crystal	symmetry	case	functional	remark	result	expt.
MgYRh	P-62m	(10-10) surface, 18.8 Å film	r2SCAN	-	surface energy 1.22 J/m2	-
BaSrNCl	R3m, #160	(11-20) facet, 3.9 Å film	HSE06	-	ionization energy 2.94 eV	-
SrAgTeF	P4/nmm, #129	(100) facet, 10.7 Å film	r2SCAN	-	ionization energy 3.39 eV	-
Ti2Co3Ir	R-3m, #166	-	r2SCAN	-	volume 12.8 Å³/atom	-
Fe2CoGe	F-43m, #216	substitutional Mn on the Fe site (Mn_Fe) (next to 4 Co and 4 Fe), 1 in 16	PET-OMat-S (machine-learned potential)	-	substitution energy -0.16 eV	-
K2Pd3Te4	Fmmm, #69	(001) facet, 6.7 Å film	mTASK	-	computed band gap 1.24 eV	-
Rb3K2AuBi2	R-3m, #166	neutral Au monovacancy (V_Au), 32-atom cell	PBEsol	-	net spin moment of the cell 0.988 μB; largest spin moment on one atom 0.104 μB	-
AgNCO	P21/m, #11	-	vdW-DF-C09	doubtful: it includes the strain energy of another functional's geometry	formation energy -0.17 eV/atom	formation enthalpy -95.4 kJ/mol (compiled standard thermodynamic table)
Ge7C	Pmm2, #25	substitutional Al on the Ge site (Al_Ge) (site 1 of 5), 1 in 56	r2SCAN	-	substitution energy 0.17 eV	-
GeO2	C2/m	(001) surface, 10.6 Å film	HSE06	-	surface energy 0.58 J/m2	-
Ba2HfMoO6	Fm-3m	K substituting for Ba, 1 in 8	PBEsol	-	density of states within about 0.4 eV of the Fermi level 0.427 states/eV per atom; net spin moment of the cell 0.000 μB; largest spin moment on one atom 0.000 μB	-
CrRh	Cmmm, #65	(100) facet, 8.6 Å film	mBEEF	-	work function 4.74 eV	-
CsCoS2	Immm, #71	substitutional Sb on the S site (Sb_S) (site 1 of 2), 1 in 16	BEEF-vdW	-	density of states within about 0.4 eV of the Fermi level 0.880 states/eV per atom; spin polarisation near the Fermi level -9.80 %; net spin moment of the cell 17.69 μB; largest spin moment on one atom 1.888 μB	-
Cu2O	P43212	(101) surface, 3.5 Å film	HSE06	doubtful: it includes the strain energy of another functional's geometry	surface energy 0.58 J/m2	-
Mn2FeInN	P4/mmm	neutral In vacancy, 30-atom cell, from the pure elements	PBEsol	doubtful: it relaxed to a cell whose proportions differ from the given one's by over 8%	formation energy 2.16 eV	-
TiSn3S3Se5	Pm, #6	-	r²SCAN-L	-	computed smallest direct gap 0.503 eV	-